Computed values

Within DFT-PBEsol, the tungsten germanide WGe$_2$ (I4/mmm) is found to have an atomic volume of 14.9 Å3/atom.

In the lab, Zr2Cu (I4/mmm) shows a volume of 19.33 Å³/atom (diffraction). Within DFT-PBEsol, intermetallic Zr$_2$Cu (I4/mmm) is found to have an atomic volume of 18.7 Å3/atom.

Within DFT-PBEsol, the indium gallium arsenide In$_3$GaAs$_4$ (Amm2) ((001) in-plane biaxial strain of +4.5%) is found to have an atomic volume of 29.6 Å3/atom.

Within DFT-PBEsol, intermetallic Co$_3$PtNi$_4$ (Cm) is found to have an atomic volume of 11.1 Å3/atom.

As1 Li2 S4 Tl1 (I$\bar{4}$2m) ((100) in-plane biaxial strain of +0.5%) was studied in DFT-r2SCAN, where its atomic volume equals 22.7 Å3/atom.

Experiment gives CePd2In (P63/mmc) a volume of 21.32 Å³/atom (diffraction). Within DFT-PBEsol, cubic CePd2In (Fm-3m, #225) is found to have an atomic volume of 19.7 Å3/atom.

Hg3 Mg1 S1 Te3 (R3m) was studied in MACE-MPA-0 (machine-learned potential), where its atomic volume equals 34.1 Å3/atom.

Within PET-MAD-S 1.6 (machine-learned potential), the lead cadmium sulfide PbCdS$_2$ (I$\bar{4}$2d) is found to have an atomic volume of 26.7 Å3/atom.

As measured, unstrained MnB2 (P6/mmm) has a volume of 7.92 Å³/atom (diffraction). Within MACE-MPA-0 (machine-learned potential), the manganese boride MnB$_2$ (P6/mmm) (ε_[0001] = +2.4%, uniaxial) is found to have an atomic volume of 7.3 Å3/atom.

Cd1 Ge1 N2 (I$\bar{4}$2d) was studied in DFT-r2SCAN, where its atomic volume equals 13.1 Å3/atom.

As1 Ga2 In1 N1 P1 (Pm) (Pm ordering, 67% unlike pairs) was studied in DFT-r2SCAN, where its atomic volume equals 19.4 Å3/atom.

intermetallic MgSc$_2$Fe (P4/mmm) ((001) in-plane biaxial strain of +1%) was studied in DFT-HSE06, where its atomic volume equals 19.4 Å3/atom.

Bi1 Ga1 La1 Sb1 (C222$_1$) was studied in DFT-PBEsol, where its atomic volume equals 27.9 Å3/atom.

In the lab, MoS2 (R3m) shows a volume of 17.61 Å³/atom (diffraction). Within BEEF-vdW, the molybdenum sulfide MoS$_2$ (P6$_3$mc) is found to have an atomic volume of 19.2 Å3/atom.

Pb4 S6 Se1 Sn3 (Cm) (under 1 GPa pressure) was studied in DFT-r2SCAN, where its atomic volume equals 25.9 Å3/atom.

LaAlSiO5 (C2/c) was studied in DFT-PBEsol, where its atomic volume equals 11.4 Å3/atom.